crystal  symmetry  system  experiment  method  result
magnesium bromide chloride  P2$_{1}$/c  -  -  HSE06+D3  theoretical least direct gap 6.27 eV; density 3.27 g/cm³; energy above competing phases 6 meV/atom
BaCuLaO$_{4}$  I4mm  -  -  r²SCAN  volume 14 Å³ per atom
BNiRe  Pnma  no spin  -  r²SCAN  volume 10 Å³ per atom
Cs6CdP2Te  R-3m  -  -  GGA-PBE  net magnetic moment 0.0 μB per atom
EuLu2Pt2  Cmmm  -  -  r²SCAN  largest atomic moment 6.85 μB; magnetisation 0.00 T; size of the spin polarisation at Fermi level 0.0 %; lead of parallel spins over the best other order -31 meV per magnetic atom
ZnAl2S4  R3m  -  -  HSEsol  net magnetic moment 0.0 μB per atom
Mn4Rh3Te4  I-42m  -  -  r2SCAN+rVV10  net magnetic moment 1.6 μB per atom
Sc2SeS2  Immm  -  -  diffusion Monte Carlo on cohesion (with LDA's fixed nodes)  cohesive energy by diffusion Monte Carlo 5.24 eV per atom
Fe$_{6}$Ge$_{6}$Mn  P6/mmm  -  -  GGA-PBE  density 7.88 g/cm³; energy above competing phases 28 meV/atom; cohesive energy 4.39 eV/atom; states at Fermi level 0.70 per eV per atom
Li2NiMn3O8  R-3m  -  LiNi0.5Mn1.5O4 (P4332): ordered moment = 2.8 μB (for Mn, at 5 K, by neutron diffraction, on a powder); LiNi0.5Mn1.5O4 (alloy, spinel): saturation moment per atom = 0.469 μB (4.2 K)  r²SCAN  largest atomic moment 2.52 μB; magnetisation 0.60 T; lead of parallel spins over the best other order -42 meV per magnetic atom
chromium antimony trisulfide  Pnma  transition: Curie  -  PBE force theorem, mean field  mean-field Curie temperature by the force theorem 111 K
INa$_{2}$O$_{7}$V  P$\bar{1}$  -  -  r2SCAN+U  density 4.09 g/cm³
Br$_{6}$PtSe$_{2}$  P$\bar{1}$  -  -  r2SCAN+rVV10  net magnetic moment 0.0 μB per atom
Cs9Mn2O2F9  I4/mmm  -  -  r2SCAN+U  density 4.77 g/cm³; energy above competing phases 32 meV/atom
iron(II) bromide  C2/m  u: 6.1, double counting: following, kelvin: 600  -  PBEsol+DMFT at 600 K with U = 6.1 eV  magnetic ions' share of the states at the poorer edge of the gap by DMFT, taken as 0 if there is no gap or a wide band sets it 93 %
Ba$_{4}$Bi$_{2}$O$_{9}$  P$\bar{3}$m1  -  -  r²SCAN  volume 18 Å³ per atom